DFT results

We ran PBE on magnesiochromite (MgCr<sub>2</sub>O<sub>4</sub>) (at 5 GPa) and found that its volume is 10 Å³ per atom. Experimentally, MgCr2O4 (Fd-3m) at ambient pressure has a volume of 10.33 Å³/atom (diffraction). When the hafnium platinum silicide HfPtSi in Pnma is calculated with PBEsol, the volume is 16 Å³ per atom. When it is measured, the volume is 15.91 Å³/atom (diffraction). When cubic Laves phase Be<sub>2</sub>Ta (at 6 GPa) is calculated with r2SCAN, the volume is 11 Å³ per atom. When intermetallic IrMn in P4/mmm ((001) biaxial strain, ε = +2.4%) is calculated with SevenNet-l3i5 (machine-learned potential), the volume is 13 Å³ per atom. Experimentally, unstrained IrMn (P4/mmm) has a volume of 13.53 Å³/atom (diffraction). When the tantalum niobium vanadium oxide Ta<sub>2</sub>NbVO<sub>10</sub> in Pmm2 is calculated with PET-OMat-S+D3(BJ) (machine-learned potential), the volume is 12 Å³ per atom. We ran RPBE on Pt3Zn3Al2 in R3m and found that its volume is 17 Å³ per atom. When the sodium ruthenium platinum antimonide Na<sub>4</sub>RuPtSb<sub>4</sub> in C2/m (+1.5% axial strain in the [010] direction) is calculated with BLYP, the volume is 28 Å³ per atom. We ran PET-MAD-S 1.6 (machine-learned potential) on Cd<sub>2</sub>SeTe in P3m1 and found that its volume is 32 Å³ per atom. When ScIn3O6 in R3 is calculated with LDA, the volume is 12 Å³ per atom. We ran PET-MAD-S 1.6 (machine-learned potential) on the hafnium zirconium nitride Hf<sub>3</sub>ZrN<sub>2</sub> in Amm2 (+1.2% axial strain in the [001] direction) and found that its volume is 16 Å³ per atom. We ran rigid-ion Morse (force field) on the zirconium titanium oxide Zr<sub>2</sub>TiO<sub>6</sub> in P-3m1 and found that its volume is 11 Å³ per atom. When BaCa<sub>3</sub>Al<sub>2</sub>Nb<sub>2</sub>O<sub>12</sub> in I4mm is calculated with PBEsol, the volume is 12 Å³ per atom. When kyanite (Al<sub>2</sub>SiO<sub>5</sub>) in P-1 (at 4.5 GPa) is calculated with r2SCAN, the volume is 9 Å³ per atom. Experimentally, Al2SiO5 (P-1) at ambient pressure has a volume of 9.19 Å³/atom (diffraction). We ran PBEsol on SnGeO<sub>4</sub> in Pnc2 ((001) biaxial strain, ε = +3%) and found that its volume is 11 Å³ per atom. When intermetallic IrCuAl<sub>2</sub> in P4/mmm ((100) biaxial strain, ε = -1%) is calculated with PET-OMat-S (machine-learned potential), the volume is 13 Å³ per atom. When the barium sulfide BaS in P6<sub>3</sub>/mmc (initial structure: NiAs type) is calculated with LDA, the volume is 31 Å³ per atom. When BaS (Fm-3m) is measured, the volume is 32.58 Å³/atom (diffraction). We ran MACE-MPA-0 (machine-learned potential) on the barium tin lead oxide Ba<sub>2</sub>SnPbO<sub>6</sub> in P4/mmm and found that its volume is 16 Å³ per atom. When NaLiAg<sub>2</sub>In<sub>4</sub>S<sub>8</sub> in C2 ((001) biaxial strain, ε = +1.5%) is calculated with CHGNet 0.3.0+D3(BJ) (machine-learned potential), the volume is 24 Å³ per atom. We ran SevenNet-0 (machine-learned potential) on tetragonal GaNaTe2 in I4/mcm (pressurized to 1 GPa) and found that its volume is 28 Å³ per atom. When the magnesium lead oxide MgPbO<sub>2</sub> in P4/nmm (-0.8% axial strain in the [001] direction) is calculated with PBEsol, the volume is 18 Å³ per atom. When Cu2ClBr in P3m1 is calculated with GFN1-xTB (tight binding), the volume is 23 Å³ per atom. We ran r2SCAN on the titanium cobalt silicide TiCoSi in P-62m ((0001) biaxial strain, ε = +0.5%) and found that its volume is 13 Å³ per atom. We ran MACE-MPA-0 (machine-learned potential) on the zirconium nickel silicide Zr<sub>7</sub>NiSi<sub>8</sub> in Pm and found that its volume is 17 Å³ per atom. When the tin titanium nitride SnTiN<sub>2</sub> in R-3m (at 15 GPa) is calculated with PBEsol, the volume is 11 Å³ per atom. We ran PBE+D3(BJ) on the cadmium bismuth chloride Cd<sub>2</sub>BiCl in R3m and found that its volume is 34 Å³ per atom. When Cd2PI in R3m (-1.5% biaxial strain in the (0001) plane) is calculated with PBE+D3, the volume is 31 Å³ per atom. When the strontium titanium tantalum oxide Sr<sub>2</sub>TiTaO<sub>6</sub> in P4/mmm is calculated with SevenNet-0 (machine-learned potential), the volume is 13 Å³ per atom. When kesterite Cu2ZnSnSe4 in I-4 (at 0.5 GPa) is calculated with MACE-MPA-0 (machine-learned potential), the volume is 24 Å³ per atom. As measured, Cu2ZnSnSe4 (I-42m) at ambient pressure has a volume of 22.93 Å³/atom (diffraction). We ran PET-OMat-S (machine-learned potential) on the barium titanium tin oxide Ba<sub>2</sub>TiSnO<sub>6</sub> in Amm2 (+0.8% axial strain in the [100] direction) and found that its volume is 14 Å³ per atom. We ran MACE-MPA-0 (machine-learned potential) on C14 Laves phase TiFe2 in P63/mmc (+3% uniaxial strain along [11-20]) and found that its volume is 13 Å³ per atom. Experimentally, unstrained TiFe2 (P63/mmc) has a volume of 12.89 Å³/atom (diffraction). We ran PBE+D3 on the lead oxide Pb<sub>2</sub>O<sub>3</sub> in Cmcm and found that its volume is 16 Å³ per atom. In experiments on Pb2O3 (P21/c), the volume is 15.28 Å³/atom (diffraction). When SC16 GaAs in Pa-3 is calculated with r2SCAN, the volume is 21 Å³ per atom. Experiment gives GaAs (F-43m) a volume of 22.59 Å³/atom (diffraction).